Calculations on the Ru2PtNiAl4 (110) surface in P4/mmm (thickness t = 8.5 Å) with HSE12 yield a mean density of states in a window of roughly ±0.2 eV centred on E_F of 0.242 states/eV per atom.

Calculations on the RhPd4Ni4 (110) surface in I4/mmm (thickness t = 5.6 Å) with DFT-PBEsol yield a mean density of states in a window of roughly ±0.2 eV centred on E_F of 1.517 states/eV per atom, a DOS spin polarization near E_F of -57.54 % and a largest atomic spin magnetic moment of 0.875 μB.

With DFT-r2SCAN, we obtain for a (010) slab of ZrTaC2 (t ≈ 9 Å, outermost Ta atoms replaced with W) a mean density of states in a window of roughly ±0.2 eV centred on E_F of 0.289 states/eV per atom.

With DFT-PBEsol, we obtain for Pd2Ag2Al in I4/mmm a mean density of states in a window of roughly ±0.2 eV centred on E_F of 0.272 states/eV per atom, a shear modulus (VRH average) of 50.88 GPa, a VRH Young's modulus of 136.9 GPa, an elastic stiffness coefficient c11 of 222.8 GPa, an elastic stiffness coefficient c12 of 92.03 GPa and an elastic stiffness coefficient c13 of 130.6 GPa.

With DFT-HSE06, we obtain for the (100) surface of Sn2HgBi2 in P4/mbm (8.6 Å film) (remark: doubtful) a mean density of states in a window of roughly ±0.2 eV centred on E_F of 0.390 states/eV per atom.

Calculations on the Y2Pt3Cu (10-10) surface in P6_3/mmc (thickness t = 4.7 Å) with BEEF-vdW yield a mean density of states in a window of roughly ±0.2 eV centred on E_F of 0.701 states/eV per atom.

Calculations on the Fe4Ge (110) surface in I4/m (thickness t = 13.1 Å) with DFT-PBEsol yield a mean density of states in a window of roughly ±0.2 eV centred on E_F of 0.796 states/eV per atom, a DOS spin polarization near E_F of -13.65 % and a largest atomic spin magnetic moment of 2.580 μB.

With DFT-HSE06, we obtain for the MnCo4Ni8 (100) surface in C2/m (thickness t = 11.7 Å) a mean density of states in a window of roughly ±0.2 eV centred on E_F of 0.224 states/eV per atom, a DOS spin polarization near E_F of -0.28 % and a largest atomic spin magnetic moment of 3.903 μB.

With DFT-HSE06, we obtain for the Ni2AuCuSn4 (10-10) surface in P-3m1 (thickness t = 10.5 Å) a mean density of states in a window of roughly ±0.2 eV centred on E_F of 0.424 states/eV per atom.

With DFT-PBEsol, we obtain for the Zr2CoGa3 (10-10) surface in P6_3/mmc (thickness t = 13.5 Å) a mean density of states in a window of roughly ±0.2 eV centred on E_F of 0.944 states/eV per atom.

With DFT-HSE06, we obtain for the CaCuSn (10-10) surface in P-62m (thickness t = 6.4 Å) a mean density of states in a window of roughly ±0.2 eV centred on E_F of 0.512 states/eV per atom.

With DFT-r2SCAN, we obtain for VCuAl in P4/nmm a mean density of states in a window of roughly ±0.2 eV centred on E_F of 0.498 states/eV per atom.

Calculations on the (100) surface of CoIn2 in Fddd (5.2 Å film) with DFT-r2SCAN yield a mean density of states in a window of roughly ±0.2 eV centred on E_F of 0.339 states/eV per atom, a DOS spin polarization near E_F of 20.52 % and a largest atomic spin magnetic moment of 1.711 μB.

With DFT-PBEsol, we obtain for the (010) surface of Nb3Ru in Cmcm (9.0 Å film) a mean density of states in a window of roughly ±0.2 eV centred on E_F of 1.083 states/eV per atom.

Calculations on AgAl in P4/nmm with TASK yield a mean density of states in a window of roughly ±0.2 eV centred on E_F of 0.319 states/eV per atom.

With DFT-r2SCAN, we obtain for Ca2RhGeSn in C2/m a mean density of states in a window of roughly ±0.2 eV centred on E_F of 0.394 states/eV per atom.

With DFT-r2SCAN, we obtain for BaY3Ru in P6_3/mmc a mean density of states in a window of roughly ±0.2 eV centred on E_F of 0.962 states/eV per atom.

Calculations on CoPt3 in R-3m with SOGGA yield a mean density of states in a window of roughly ±0.2 eV centred on E_F of 1.129 states/eV per atom, an average band velocity magnitude at E_F of 4.103 10⁵ m/s, a DOS spin polarization near E_F of -23.16 % and a largest atomic spin magnetic moment of 1.997 μB. Measurements on CoPt3 (Pm-3m) find an ordered moment of 1.64 μB (for Co, polarized neutron diffraction).

With DFT (LDA), we obtain for the CaPtGeSi2 (100) surface in I4mm (thickness t = 12.8 Å) a mean density of states in a window of roughly ±0.2 eV centred on E_F of 0.349 states/eV per atom.

Calculations on the ordered Ba0.75Sr0.25 (11-20) surface in P-6m2 (thickness t = 8.6 Å) with HSEsol (remark: doubtful) yield a mean density of states in a window of roughly ±0.2 eV centred on E_F of 1.117 states/eV per atom.

With SG4, we obtain for the (0001) surface of CaMg3Cu3 in P63/m (8.4 Å film) (remark: doubtful) a mean density of states in a window of roughly ±0.2 eV centred on E_F of 0.443 states/eV per atom.

With r2SCAN-L, we obtain for NbAu4 in I4/m a mean density of states in a window of roughly ±0.2 eV centred on E_F of 0.920 states/eV per atom.

With optB88-vdW, we obtain for the Mg5Ni (110) surface in P4/mmm (thickness t = 8.8 Å) a mean density of states in a window of roughly ±0.2 eV centred on E_F of 0.540 states/eV per atom.

With r2SCAN+rVV10, we obtain for Ca3Zn2Si4 in C2/m a mean density of states in a window of roughly ±0.2 eV centred on E_F of 0.265 states/eV per atom.